formula	space group	system	measured	theory	theoretical band gap [eV]
TiPtAu	P4/nmm	-	-	HISS	0.0
dinickel silicide (Ni2Si)	P-62m	-	Ni2Si (Pnma): band gap 0 eV (metallic, no gap)	DFT (r2SCAN)	0.0
hexagonal InGaO3	-	-	InGaO3 (β-Ga2O3 type, C2/m): band gap 3.3 eV (approximate)	GW (G0W0@PBE)	2.9
Y2Ir2In	Immm	-1.5% biaxial strain in the (100) plane	-	DFT (r2SCAN)	0.0
LaCo2B2	I4/mmm	-1% biaxial strain in the (001) plane	unstrained LaCo2B2 (I4/mmm): band gap 0 eV (metallic, no gap)	DFT (LDA)	0.0
Ti2VCu	P4_2/mmc	-	-	rev-vdW-DF2+SOC	0.0
RbTlCuAuI4	C2	-0.5% uniaxial strain along [100]	-	DFT (r2SCAN)	2.6
Rb2NaInICl3	Pm	-	-	evGW0@r2SCAN	5.7
Mg2SiO4	P-3m1	+1.2% uniaxial strain along [1-100]	unstrained Mg2SiO4 (forsterite, Pnma): band gap 8.7 eV (300 K, normal-incidence specular reflectance)	hybrid DFT (HSE06)	6.6
CaRhCoP2	I-4m2	sheared by +3% between the [110] and [001] axes	-	hybrid DFT (HSE06)	0.0
chalcopyrite silver aluminum telluride	-	(110) in-plane biaxial strain of +1.6%, no out-of-plane cell relaxation	unstrained AgAlTe2 (I-42d): band gap 2.27 eV	HISS+SOC	2.1
Ga6PAs4Sb	Pmm2	-	-	hybrid DFT (HSE06)	1.2